| Crystal | Symmetry | System | experiment | Functional | Remark | Result |
|---|---|---|---|---|---|---|
| monoclinic Y₅Ru₂ | C2/c | - | formation enthalpy -191 kJ/mol, or -0.283 eV per atom (give or take 0.032, by direct-synthesis calorimetry) | r2SCAN | - | formation energy -0.3 eV atom⁻¹ |
| monoclinic Ag₂InTe₃ | C2/m | - | - | r²SCAN+rVV10 | - | formation energy -0.2 eV atom⁻¹ |
| monoclinic BaCdP | C2/m | - | - | r2SCAN | - | shear modulus 19 GPa; Young's modulus (Y) 51 GPa |
| rhombohedral YCuAl₂ | R3̄m | (011̄2) surface | - | r2SCAN | on (01−12), nearest to Al and Y | final-state energy for CH₄ dissociation onto adjacent sites (r2SCAN) 0.36 eV |